Calculated properties

When LaCu$_2$HgSi in I4mm, #107 is calculated with PET-OMat-S (machine-learned potential), the incompressibility is 86 GPa.

We ran MACE-MPA-0+D3(BJ) (machine-learned potential) on Ga$_2$Se$_5$ in C2/m, #12 and found that its incompressibility is 22 GPa.

We ran PET-OMat-S (machine-learned potential) on Y$_2$SiAlC in P4/mmm, #123 and found that its incompressibility is 93 GPa.

We ran N12 on CdY$_2$Ag in Fm$\bar{3}$m, #225 and found that its incompressibility is 66 GPa.

When TiZnAl in P$\bar{6}$m2, #187 is calculated with HSE06, the incompressibility is 118 GPa.

When Ag$_2$SnTe$_3$ in Imm2, #44 is calculated with PBEsol, the incompressibility is 46 GPa.

We ran HSE06 on CsInRuH$_6$ in P312, #149 and found that its incompressibility is 40 GPa.

When Sc$_2$Te$_3$ in P2$_1$/m, #11 is calculated with PBEsol, the incompressibility is 35 GPa.

When Nb3C2 in C2/m is calculated with PBEsol, the incompressibility is 238 GPa.

When PbAl2Si2O8 in P-3 is calculated with PBEsol, the incompressibility is 99 GPa. When PbAl2Si2O8 (monoclinic feldspar, C2/c) is measured, the bulk modulus is 76.4 GPa (single crystal, 300 K, single-crystal XRD in diamond-anvil cell).

When ordered InP$_{0.125}$As$_{0.875}$ in R3m, #160 is calculated with PET-OMat-S (machine-learned potential), the incompressibility is 49 GPa.

When La$_4$Pt in P2/m, #10 is calculated with PET-OMat-S (machine-learned potential), the incompressibility is 28 GPa.